Calculated properties

Compound; Space group; System; Theory; Remark; Result; measured
rhombohedral Bi2Te3; R-3m, No. 166; lattice parameters and atomic positions from r2SCAN+rVV10; DFT-r2SCAN; of the electrons alone, at long wavelengths; "n 4.92; birefringence 0.997"; refractive index = 9.2
rocksalt ZrC; Fm-3m, No. 225; -; BLYP; -; "c33 413 GPa; c44 150 GPa; c66 150 GPa"; C44 = 159.3 GPa (single crystal, 298 K, carbon-deficient, ZrC0.89 to ZrC0.94)
MnPS3; C2/m, No. 12; -; DFT-PBEsol; -; "a 5.948 Å; unit cell dimension b 10.310 Å; lattice parameter c 6.862 Å"; a = 6.05, b = 10.52, c = 6.8 Å (monoclinic layered, powder, 300 K, diffraction, on the paper's own axes)
geikielite (MgTiO3); R-3, No. 148; -; DFT-r2SCAN; -; volume 10.3 Å³ per atom; volume = 10.25 Å³/atom (diffraction)
La3CuGeSe7; P63, No. 173; -; DFT-HSE06; -; volume 25.8 Å³ per atom; volume = 25.46 Å³/atom (diffraction)
hcp Cd; P63/mmc, No. 194; -; r²SCAN+D3; -; "longitudinal sound speed 3.22 km/s; shear sound velocity 1.75 km/s; Debye characteristic temperature 202 K"; longitudinal speed of sound = 2.78 km/s (plate (bulk) velocity), transverse speed of sound = 1.5 km/s (polycrystal, 293 K), Debye temperature = 209 K (A3)
α-Ta5Si3; I4/mcm, No. 140; -; BLYP; -; "a 6.627 Å; lattice parameter c 12.077 Å"; a = 6.516, c = 11.873 Å (α, Cr5B3 type)
wurtzite CdSe; P63mc, No. 186; -; r²SCAN+D4; -; top Γ-point phonon frequency ν_max with the long-range dipole-dipole (LO-TO) correction 206 cm-1; zone-centre LO phonon = 207.25 cm⁻¹ (single crystal, A1 or E1 not distinguished, Raman scattering)